Simulation summary

## CdZnTe2 (R3m), -2.25% biaxial strain in the (0001) plane
bond-order (force field) results
remark: without LO-TO splitting
highest zone-center phonon: 234 cm-1

## BaSr2Zr3O9 (P4/mmm)
MACE-MPA-0 (machine-learned potential) results
remark: without LO-TO splitting
highest zone-center phonon: 792 cm-1

## Al2NP (P3m1, no. 156), (0001)-plane biaxial strain: +2%, cell clamped out of plane
PET-OMat-S (machine-learned potential) results
remark: without LO-TO splitting
highest zone-center phonon: 610 cm-1

## Na2TaNbO6 (C2, no. 5)
MACE-MPA-0 (machine-learned potential) results
remark: without LO-TO splitting
highest zone-center phonon: 724 cm-1

## PbGe2SiO8 (Pmmm, no. 47)
DFT (r2SCAN) results
remark: without LO-TO splitting
highest zone-center phonon: 895 cm-1

## Ti3PtSi4 (Pm, no. 6)
PET-OMat-S (machine-learned potential) results
remark: without LO-TO splitting
highest zone-center phonon: 439 cm-1

## Pt3Hg3Mg2 (Pm)
PET-OMat-S (machine-learned potential) results
remark: without LO-TO splitting
highest zone-center phonon: 298 cm-1

## Ba2PbHfO6 (P4/mmm, no. 123)
SevenNet-0+D3(BJ) (machine-learned potential) results
remark: without LO-TO splitting
highest zone-center phonon: 685 cm-1

## Ba4HfSn3O12 (Im-3m, no. 229)
SevenNet-0 (machine-learned potential) results
remark: without LO-TO splitting
highest zone-center phonon: 714 cm-1

## NiAl2 (P-3m1, no. 164), uniaxial [0001] strain of -0.8%
rev-vdW-DF2 results
remark: without LO-TO splitting
highest zone-center phonon: 355 cm-1

## WSSe, sheet, in-plane ε_xx = ε_yy = +0.75%
Stillinger-Weber (force field) results
remark: without LO-TO splitting
highest zone-center phonon: 483 cm-1

## Zr3TiO6Se2 (Pm, no. 6)
MACE-MPA-0+D3(BJ) (machine-learned potential) results
remark: without LO-TO splitting
highest zone-center phonon: 648 cm-1

## Zr2AgCuSi4 (P-4m2)
PET-OMat-S (machine-learned potential) results
remark: without LO-TO splitting
highest zone-center phonon: 338 cm-1

## Ge6STe5 (P1, no. 1)
SevenNet-0 (machine-learned potential) results
remark: without LO-TO splitting
highest zone-center phonon: 210 cm-1

## Cd3Cu3S5Se (Cm, no. 8)
PET-OMat-S (machine-learned potential) results
remark: without LO-TO splitting
highest zone-center phonon: 300 cm-1

## TaNSe (P21/c, no. 14)
SevenNet-0 (machine-learned potential) results
remark: doubtful: it relaxed to a cell whose proportions differ from the given one's by over 8%; without LO-TO splitting
highest zone-center phonon: 578 cm-1

## PtS2 (P-3m1)
GFN1-xTB (tight binding) results
remark: without LO-TO splitting
highest zone-center phonon: 255 cm-1
experiment: PtS2 (P-3m1): highest zone-centre phonon = 343 cm⁻¹ (film, Raman)

## WS2, sheet
DFT (r2SCAN) results
remark: without LO-TO splitting
highest zone-center phonon: 436 cm-1

## wurtzite ZnO (P63mc)
SevenNet-l3i5+D3(BJ) (machine-learned potential) results
remark: without LO-TO splitting
highest zone-center phonon: 527 cm-1
experiment: highest zone-centre phonon = 551.7 cm⁻¹ (single crystal, 10 K, inelastic neutron scattering)

## NbZrTiO6 (P3m1, no. 156)
SevenNet-0 (machine-learned potential) results
remark: without LO-TO splitting
highest zone-center phonon: 466 cm-1

## zinc-blende ZnTe
bond-order (force field) results
remark: without LO-TO splitting
highest zone-center phonon: 241 cm-1
experiment: highest zone-centre phonon = 176.8 cm⁻¹ (inelastic neutron scattering at room temperature)

## Hg3S2Se (Cm, no. 8)
MACE-MPA-0 (machine-learned potential) results
remark: without LO-TO splitting
highest zone-center phonon: 249 cm-1

## Ni6BSn2 (P-62m, no. 189)
MACE-MPA-0 (machine-learned potential) results
remark: without LO-TO splitting
highest zone-center phonon: 494 cm-1

## B4 MgS
PET-OMAD-S (machine-learned potential) results
remark: without LO-TO splitting
highest zone-center phonon: 335 cm-1
experiment: MgS (Fm-3m): highest zone-centre phonon = 240 cm⁻¹ (infrared spectroscopy)

## hexagonal InN, +1.2% biaxial strain parallel to (0001)
PET-OMat-S (machine-learned potential) results
remark: without LO-TO splitting
highest zone-center phonon: 529 cm-1
experiment: InN (F-43m): highest zone-centre phonon = 457 cm⁻¹ (film, Raman scattering)

## Cu2O (Pn-3m, no. 224), under +6.75% shear between [001] and [110]
revPBE results
remark: without LO-TO splitting
highest zone-center phonon: 599 cm-1
experiment: unstrained Cu2O (Pn-3m): highest zone-centre phonon = 79 meV, or 637 cm⁻¹ (Γ4- (Γ15-) mode)

## Al2InGa3As6 (P31m, no. 157)
DFT (PBEsol) results
remark: without LO-TO splitting
highest zone-center phonon: 361 cm-1

## CdAg (Pm-3m)
r2SCAN+rVV10 results
remark: without LO-TO splitting
highest zone-center phonon: 137 cm-1

## Ge (P43212, no. 96), uniaxial [110] strain of +2.4%
Tersoff (force field) results
remark: without LO-TO splitting
highest zone-center phonon: 288 cm-1
experiment: unstrained Ge (diamond, Fd-3m): highest zone-centre phonon = 300.6 cm⁻¹ (Raman)

## CdSc2S4 (I-4)
WC results
remark: without LO-TO splitting
highest zone-center phonon: 362 cm-1

## BaSrFeH6 (F-43m, no. 216), using the BaCaFeH6 cell parameters
DFT (PBEsol) results
remark: without LO-TO splitting
highest zone-center phonon: 1663 cm-1

## B2 RuSi, -4.5% axial strain along [001] at fixed cross-section
DFT (PBEsol) results
remark: without LO-TO splitting
highest zone-center phonon: 280 cm-1